Simulation summary

- BaFeO₃ (space group I4/mmm, No. 139): r2SCAN density 6.45 g/cm³, energy above competing phases 58 meV/atom, cohesive energy 5.25 eV/atom, states at Fermi level 0.11 per eV per atom [expt.: BaFeO3 (perovskite type): density 6.303 g/cm³ (X-ray cell volume)]
- Nb₄O₅ (space group Cmmm, No. 65): PBE shear modulus 108 GPa, Young's modulus 277 GPa
- SrThN₄ (space group C2/m, No. 12): r2SCAN volume 14.2 Å³ per atom
- Rb3TiCl2F4 (space group P4/mmm): r2SCAN+U energy of formation -2.99 eV per atom
- Li2PdO3 (space group C2/m): HSE06 calculated band gap 3.20 eV [expt.: band gap 2.29 eV (UV-vis diffuse reflectance)]
- Gd₂Rh₆B (space group P4/mmm, No. 123): r2SCAN shear modulus 76 GPa, Young's modulus 200 GPa
- α-LaB₃O₆, gap: HSE06, wavelength: 589, thickness: 500: r2SCAN with independent particles and HSE06's gap, where absorption reaches 1 per μm photon energy at which absorption reaches 1 per μm 7.43 eV
- Li₂ThSe₃ (space group R3̄, No. 148): rev-vdW-DF2 net moment 0.00 μB per atom
- Ta2H (space group P42): r2SCAN energy of formation -0.13 eV per atom [expt.: Ta2H (phase not stated): formation enthalpy -32.6 kJ/mol (single crystal, 298 K)]
- ScPt₂Al (space group P6₃/mmc, No. 194), temperature: 1600: PET-MAD, by classical dynamics at 300 K linear thermal expansion at 300 K in dynamics under a universal potential 12.3 10⁻⁶/K
- CrF₂ (space group P2₁/c, No. 14), double counting: following, kelvin: 600: PBEsol+DMFT at 600 K, paramagnetic paramagnet's gap by DMFT 3.5 eV, paramagnet's largest lasting local moment along one axis by DMFT 3.9 μB, largest instantaneous local moment along one axis by DMFT 3.96 μB
- NaMnAlAs₂ (space group Pmm2, No. 25): r2SCAN net moment 0.00 μB per atom